First-principles data

With G0W0 with spin-orbit coupling, we obtain for AgMgInTe3 [Cm] a calculated energy gap of 1.35 eV.

Calculations on Lu₃AlO₆ [R3̄] with DD-RSH-CAM with spin-orbit coupling yield a calculated energy gap of 7.55 eV.

With r2SCAN, under hydrostatic pressure, we obtain for Mn₆Ga₂C [P4/mmm] a B (hydrostatic compression) of 100 GPa.

With r2SCAN+rVV10, we obtain for Sn4P3 [R-3m] an atomic volume of 22.9 Å³/atom.

With HSE06, we obtain for Gd₂MoO₆ [P2₁2₁2₁] a calculated minimum vertical gap between the valence and conduction bands of 4.09 eV and a calculated fundamental gap including spin–orbit effects of 4.04 eV. Experimentally, Gd2MoO6 (C2/c) has a band gap of 3.28 eV (powder, absorption edge from reflection spectrum).

Calculations on ZnAlAsS [R3m] with HSE06 yield an n-type Fermi surface complexity factor Nv*K* from HSE06 of 1, an effective mass m* of electrons along the axis of smallest mass from the HSE06 hybrid functional of 0.19 mₑ, a HSE06 electron effective mass along the heaviest direction of 0.22 mₑ, a smallest HSE06 direct gap between the first and second conduction bands near the band edge of 1.35 eV, an assured n-type complexity factor calculated with the HSE06 hybrid functional of 1 and an assured DOS mass md* for electrons from HSE06 of 0.20 mₑ.

Calculations on the Th₃Si₂S(010) surface [Immm] with r²SCAN yield a surface energy per unit area of 0.95 J/m2.

With r2SCAN+rVV10, we obtain for GdSbTe₃ [R3m] a formation energy per atom of -0.85 eV per atom.

With r2SCAN+rVV10, we obtain for PbAlIO₆ [P312] a bulk modulus of 116 GPa.

With r2SCAN+rVV10, we obtain for MgZn₂As₂ [P3̄m1] a formation energy per atom of -0.43 eV per atom.

Calculations on silicon monoselenide [P2₁/c] with HSE06 yield a calculated energy gap of 1.00 eV.

Calculations on Bi₁₄WO₂₄ [P1] with r2SCANh yield a formation energy per atom of -1.37 eV per atom.